DFT results

At the DFT-r2SCAN level, AlCr4S8 in F-43m shows an E_f of -1.0 eV atom⁻¹. At the rev-vdW-DF2 level, hexagonal ZnTiO3 shows an E_f of -2.6 eV atom⁻¹. Experimentally, it has a formation enthalpy of -309.1 kcal/mol (298 K). At the DFT-PBEsol level, AlHf23N12 in Pmm2, #25 shows an E_f of -1.3 eV atom⁻¹. At the DFT-r2SCAN level, NiIr8 in I4/mmm, #139 shows an E_f of 0.0 eV atom⁻¹. According to r²SCAN+rVV10, Ba3P6O6N8 in P-3, #147 has an E_f of -1.9 eV atom⁻¹. According to DFT-PBEsol, Zr3ZnN in Cmcm, #63 has an E_f of -1.0 eV atom⁻¹. According to DFT-r2SCAN, Mn2Fe5Al in I4/mmm, #139 has an E_f of 0.0 eV atom⁻¹. At the DFT-r2SCAN level, Bi2Mn2O7 in Fd-3m shows an E_f of -1.7 eV atom⁻¹. At the DFT-r2SCAN level, PdPt2Bi2 in R-3m, #166 shows an E_f of -0.2 eV atom⁻¹. At the DFT-r2SCAN level, W3O8 in Pbam, #55 shows an E_f of -2.3 eV atom⁻¹. Experiment gives W3O8 (phase not stated) a formation enthalpy of -2232.2 kJ/mol (298 K). At the DFT-r2SCAN level, SnGeTe3 in P-31m, #162 shows an E_f of -0.2 eV atom⁻¹. According to r²SCAN+rVV10, Pb3CdSe4 in R-3m has an E_f of -0.7 eV atom⁻¹. According to DFT-r2SCAN, Ni2Bi3 in R-3c has an E_f of 0.0 eV atom⁻¹. According to DFT-r2SCAN, MgV5O10 in P-1, #2 has an E_f of -2.7 eV atom⁻¹. At the DFT-r2SCAN level, Y2Ag5 in Ibam, #72 shows an E_f of -0.2 eV atom⁻¹. At the r²SCAN+U level, K2FeF5 in C2/m, #12 shows an E_f of -2.9 eV atom⁻¹. At the r²SCAN+rVV10 level, BaSrInSbO6 in F-43m, #216 shows an E_f of -2.5 eV atom⁻¹. According to DFT-r2SCAN, GdPd3 in Pm-3m has an E_f of -0.9 eV atom⁻¹. Measurements on it find a formation enthalpy of -319 kJ/mol (powder, direct synthesis calorimetry). At the DFT-r2SCAN level, YIn3N4 in Cm, #8 shows an E_f of -0.5 eV atom⁻¹. According to DFT-r2SCAN, Hf2BeAl3 in R-3m has an E_f of -0.5 eV atom⁻¹. At the r²SCAN+rVV10 level, MnV2O5 in Cmcm, #63 shows an E_f of -2.5 eV atom⁻¹. According to r²SCAN+U, Zn7Ni8CoO16 in R-3m has an E_f of -1.4 eV atom⁻¹. At the HSE06+D3 level, ScInSe3 in Cmc2_1, #36 shows an E_f of -1.3 eV atom⁻¹. According to r²SCAN+rVV10, TmGaS3 in Ama2 has an E_f of -1.6 eV atom⁻¹.